First-principles data

Crystal; Symmetry; Case; Theory; Mean κL at 300 K (BTE, PBEsol) [W/mK]; PBEsol Boltzmann-transport lattice thermal conductivity κl along the lowest-κ direction at 300 K [W/mK]; Ratio of highest to lowest directional lattice thermal conductivity at 300 K from the Boltzmann transport equation with PBEsol; Mean relative phonon linewidth at 300 K (BTE, PBEsol) [%]; Ratio of off-diagonal to total phonon thermal conductivity at 300 K in a PBEsol BTE calculation [%]; experiment
KGaV₂O₇; P2₁/c, monoclinic; temperature: 300; Boltzmann equation in PBEsol; 1.11; 0.90; 1.59; 7.67; 63.39; -
rhombohedral LaAlO3; R-3c; temperature: 300; Boltzmann equation in PBEsol; 7.69; 7.07; 1.26; 2.40; 9.63; thermal conductivity 9 W/(m K) (295 K)